Task: estimate the PET-OMat-S (machine-learned potential) result for FePd3Cu3Al [P-4m2] (+0.8% biaxial strain in the (001) plane).
Answer: atomic volume 13.6 Å3/atom

Task: estimate the B3LYP result for orthorhombic Sn2PbBaO6 [#25].
Answer: computed direct band gap 3.250 eV

Q: What does DFT-PBEsol give for BaSrTi2O6 [I4mm] (+2% uniaxial strain along [100], other dimensions held) (remark: doubtful)?
A: The hole effective mass (harmonic mean over directions) is 1.173 m₀.

Task: estimate the DFT-PBE result for CdHgZn2S4 [P3m1] (at 6 GPa).
Answer: atomic volume 21.3 Å3/atom

Q: What does PET-OMat-S (machine-learned potential) give for orthorhombic SnSi2Ge3 [#21] (remark: without LO-TO splitting)?
A: The ω_max(Γ) is 372 1/cm.

Task: estimate the HSE06@PBE result for CdHgS2 [P3m1] (-2.4% biaxial strain in the (10-10) plane).
Answer: computed band-gap energy 1.13 eV

Task: estimate the DFT-PBE result for AuZn2Ga2 [Ccc2] (-0.5% biaxial strain in the (010) plane).
Answer: E_strained − E_unstrained 0.459 meV/atom

Task: estimate the PET-OMat-S (machine-learned potential) result for tetragonal Re3W [#123].
Answer: stiffness matrix element C44 130.7 GPa, VRH Poisson's ratio 0.389, polycrystalline P-wave velocity 4.662 km s⁻¹, transverse acoustic velocity vT in polycrystalline form 1.986 km s⁻¹ and Debye temperature ΘD from the average sound velocity 268.6 K
In the lab, Re3W (α-Mn type, I-43m) shows a Debye temperature of 348 K (calorimetric).

Task: estimate the DFT (LDA) result for CsCl-type WTa.
Answer: density of electronic states g(E) within roughly 0.4 eV on either side of the Fermi level 0.699 states/eV per atom

Task: estimate the GFN1-xTB (tight binding) result for Bi3SbTe6 [Cm] (-2% biaxial strain in the (100) plane).
Answer: atomic volume 29.8 Å3/atom

Task: estimate the MACE-MPA-0 (machine-learned potential) result for YTaO4 [I-4m2].
Answer: atomic volume 15.2 Å3/atom
Experiment gives YTaO4 (P2/c) a volume of 12.25 Å³/atom (diffraction).

Q: What does PBE+D3(BJ) give for a free-standing 2D crystal of Mo2SeTe3 (+1.5% biaxial strain in its plane)?
A: The density of electronic states g(E) within roughly 0.2 eV on either side of the Fermi level is 0.318 states/eV per atom, the E_strained − E_unstrained is 4.705 meV/atom and the mean in-plane stress (σxx + σyy)/2 (negative in compression) is 3.118 N/m.